First-principles data

Q: What does HSEsol give for γ-germanium monotelluride (No. 62)?
A: The calculated VBM–CBM gap is 0.48 eV.
In experiments on GeTe (distorted rock salt, R3m), the band gap is 0.6 eV.

Q: What does r2SCAN meta-GGA give for RbNa2H3 (No. 71)?
A: The shear modulus is 12.9 GPa and the Young's modulus E is 31 GPa.